{"compound": "CuAgAl2Se4", "space_group": "I-4", "method": "DFT-LDA", "E_f [eV per atom]": -0.59}
{"compound": "AuInI₄", "space_group": "I-4", "method": "DFT (PBEsol)", "E_f [eV per atom]": -0.49}
{"compound": "In₆P₃AsSb₂", "space_group": "P3m1", "system": "[1-100] axis strained uniaxially by -1.5%", "method": "r2SCAN meta-GGA", "remark": "without LO-TO splitting", "highest-frequency Γ mode without LO–TO splitting [1/cm]": 320}
{"compound": "Ag₂In₂Zr₂TeSe₅", "space_group": "Pm", "method": "PET-MAD-S 1.6 (machine-learned potential)", "E_f [eV per atom]": -0.85}
{"compound": "ZrRhPtAu", "space_group": "Pmmm", "method": "PET-MAD-S 1.6 (machine-learned potential)", "cell volume per atom [A^3/atom]": 16.4}
{"compound": "LaCoZnGa₂", "space_group": "I-4m2", "method": "HSEsol", "cell volume per atom [A^3/atom]": 18.8}
{"compound": "Ga₂Al₂BiSb₃", "space_group": "C2", "method": "DFT (PBEsol)", "Voigt–Reuss–Hill shear modulus [GPa]": 28.18, "Young's modulus (Voigt–Reuss–Hill average) [GPa]": 71.19, "highest zone-center phonon frequency of the computed cell [1/cm]": 308.6, "ΔH_mix relative to GaAlBi₂ (I-42d) and GaAlSb₂ (I-42d) [meV atom⁻¹]": 3.525, "isotropic Poisson ratio (VRH)": 0.263, "vL (polycrystal) [km/s]": 4.033}
{"compound": "Ti2AlO", "space_group": "P63/mmc", "method": "DFT-LDA", "electronic DOS in a window of about ±0.2 eV centered on the Fermi energy [states/eV per atom]": 0.664}
{"compound": "Ca4LaYSe6", "space_group": "C2/m", "method": "r2SCAN meta-GGA", "electronic DOS in a window of about ±0.4 eV centered on the Fermi energy [states/eV per atom]": 0.265, "highest zone-center phonon frequency of the computed cell [1/cm]": 243.5, "ΔH_mix relative to Ca₂LaSe₃ (P-3m1) and Ca₂YSe₃ (P-3m1) [meV atom⁻¹]": 4.621}
{"compound": "CsAgTe", "space_group": "P-6m2", "method": "DFT (PBEsol)", "E_f [eV per atom]": -0.64}
{"compound": "GaAlB₂N₄", "space_group": "Amm2", "method": "MACE-MPA-0+D3(BJ) (machine-learned potential)", "compression modulus [GPa]": 232}
{"compound": "6H-SiC", "space_group": "P6₃mc", "method": "HSE06 hybrid DFT", "remark": "without LO-TO splitting", "highest-frequency Γ mode without LO–TO splitting [1/cm]": 970, "experiment": "SiC (3C (zinc blende), F-43m): highest zone-centre phonon = 797.5 cm⁻¹ (292 K, FTIR reflectance)"}